Calculated properties

Calculations on CoMg2Ni3 (P63/mmc) with r²SCAN yield a largest atomic moment of 1.82 μB, a magnetisation of 0.39 T, a size of the spin polarisation at Fermi level of 39 % and a lead of parallel spins over the best other order of 29 meV per magnetic atom.
Calculations on Cl6CuMnRb2 (I4/mmm) with r²SCAN+rVV10 yield a largest atomic moment of 4.11 μB, a magnetisation of 0.20 T, a size of the spin polarisation at Fermi level of 100 % and a lead of parallel spins over the best other order of 17.5 meV per magnetic atom.
As measured, Mn2V2O7 (alpha, triclinic, P-1) has an ordered moment of 5.19 μB (single crystal, for Mn, 4 K, single-crystal neutron diffraction refinement). With r²SCAN+U, we obtain for manganese(II) pyrovanadate (P-31m) a largest atomic moment of 4.16 μB, a magnetisation of 0.00 T and a lead of parallel spins over the best other order of -65 meV per magnetic atom.
With GGA-PBE, we obtain for IMnSbSe2 (C2/m) a largest atomic moment of 4.28 μB, a magnetisation of 0.00 T and a lead of parallel spins over the best other order of -46 meV per magnetic atom.
With r²SCANh, we obtain for CdCr2Te4 (Fd-3m) a largest atomic moment of 3.26 μB and a magnetisation of 0.35 T.
Calculations on S4SnTi3V2 (P-6m2) with GGA-PBE yield a largest atomic moment of 1.25 μB, a magnetisation of 0.00 T, a size of the spin polarisation at Fermi level of 0.0 % and a lead of parallel spins over the best other order of -27 meV per magnetic atom.
Calculations on CsUF4 (Pnma) with r²SCAN (remark: the magnetic order is undecided) yield a largest atomic moment of 2.46 μB and a magnetisation of 0.32 T.
Calculations on Au2MgO4Rh (P2/m) with r²SCAN (remark: the magnetic order is undecided) yield a largest atomic moment of 0.13 μB, a magnetisation of 0.04 T, a size of the spin polarisation at Fermi level of 21 % and a lead of parallel spins over the best other order of 2 meV per magnetic atom.